Calculated properties

| Formula | Symmetry | System | measured | Theory | Remark | Result |
|---|---|---|---|---|---|---|
| SrBi2O6 | P-31m | - | - | r²SCAN | - | ⟨ε_∞⟩ 4.052; directionally averaged long-wavelength refractive index 2.013 |
| Ta10MoW | C2/m | -1.5% biaxial strain in the (001) plane | - | r²SCAN | without LO-TO splitting | ω_max(Γ) 206 1/cm |
| TiIrPtAu | Pmmm, #47 | in the unit cell of TiIrPtNi | - | optB88-vdW | - | density of states within about 0.2 eV of the Fermi energy 0.436 states/eV per atom; Fermi velocity averaged over the Fermi surface 2.900 10⁵ m/s |
| tantalum nitride | P-62m, #189 | P = 4 GPa | TaN (P-62m) at ambient pressure: volume = 11.34 Å³/atom (diffraction) | HISS | - | V/N 11.0 A^3/atom |
| SrBi2Al2O7 | R32, #155 | - | - | r²SCAN | - | V/N 16.6 A^3/atom |
| B2 cadmium oxide | - | - | - | HSE12s | doubtful: it includes the strain energy of another functional's geometry | energy difference ΔE with respect to the wurtzite phase 460.5 meV atom⁻¹ |
| BaRhCoP2 | I-4m2, #119 | - | - | HSE06 | - | E_f -0.87 eV atom⁻¹ |
| Cu3Au-type PtNi3 | - | - | saturation moment per atom = 0.38 μB (Cu3Au type (L1_2), ordered, annealed, ordered; extrapolated to 0 K) | r2SCAN+SOC | - | net magnetization 0.69 μ_B/atom |
| CdNi2Ga | P4/mmm, #123 | - | - | HSE06 | - | Debye temperature from elastic wave velocities 311.2 K |
| HfTi2Ru | P4/mmm, #123 | - | - | r²SCAN | - | density of states within about 0.2 eV of the Fermi energy 1.025 states/eV per atom; Fermi velocity averaged over the Fermi surface 3.132 10⁵ m/s; direction-averaged Drude plasma frequency 4.450 eV; in-plane Drude plasma frequency 4.778 eV; Drude plasma energy ħω_p along the c axis 3.709 eV; bulk resistivity × MFP, directional mean 9.734 10⁻¹⁶ Ω m² |
| SrAuSn3 | I4mm, #107 | - | - | r²SCAN | doubtful | Drude plasma energy ħω_p along the c axis 2.075 eV |
| sodium tetrafluoroaurate | I4/mcm, #140 | - | - | HLE17 | - | calculated energy gap 2.57 eV |